| crystal | space group | case | functional | remark | result | measured |
|---|---|---|---|---|---|---|
| InGaP2 | R3m, No. 160 | - | TM | - | average volume per atom 22.7 Å³/atom | - |
| IrPtAl2 | Cmme, No. 67 | - | DFT-PBEsol | - | compression modulus 213 GPa | - |
| InSeF | P63mc | - | rMGGAC | - | orientationally averaged effective hole mass (harmonic average) 0.334 m_e | - |
| AgP2 | P21/c | +1% biaxial strain in the (100) plane | DFT-PBEsol | - | strain energy per atom 1.558 meV/atom; average of the two in-plane principal stresses (tension taken as positive) 1.355 GPa | - |
| Cd5OTe4 | I-4m2 | - | DFT-r2SCAN | - | orientationally averaged effective hole mass (harmonic average) 0.722 m_e | - |
| Sr2F2ClBr | P4mm | - | M11 | - | calculated E_gap 11.75 eV | - |
| BiAlO3 | P4mm | at 10 GPa | DFT-HSE06 | - | a 3.684 Å; c 3.824 Å; ρ 9.086 g cm⁻³; ⟨dNN⟩ 1.937 Å; shortest Al–X distance (X in the first shell) 1.815 Å; longest center-to-vertex distance in the Al coordination polyhedron 1.852 Å | BiAlO3 (perovskite, R3c) at ambient pressure: density 8.201 g/cm³ (from unit-cell volume) |
| MoNiAl | P-6m2, No. 187 | - | EAM (force field) | - | G_VRH 25.82 GPa; E_VRH 71.20 GPa; elastic stiffness constant C11 125.4 GPa; elastic stiffness constant C12 84.37 GPa; elastic stiffness constant C13 62.33 GPa; elastic stiffness constant C33 226.5 GPa | - |
| La3ZnAl3Si2 | P-62m, No. 189 | - | PET-OMat-S (machine-learned potential) | - | average volume per atom 22.5 Å³/atom | - |
| VS2 | R3m | -3.6% uniaxial strain along [1-100] | rVV10 | without LO-TO splitting | highest phonon wavenumber at q = 0 (without LO–TO splitting) 404 cm^-1 | unstrained VS2 (P-3m1): highest zone-centre phonon 390 cm⁻¹ (powder, 5 K, far-infrared absorption in a CsI pellet) |
| B20 PtAl | P213 | - | r2SCAN+SOC | - | average volume per atom 14.5 Å³/atom | - |
| Pb5S3Se2 | R-3m, No. 166 | - | DFT-PBEsol | - | average volume per atom 26.7 Å³/atom | - |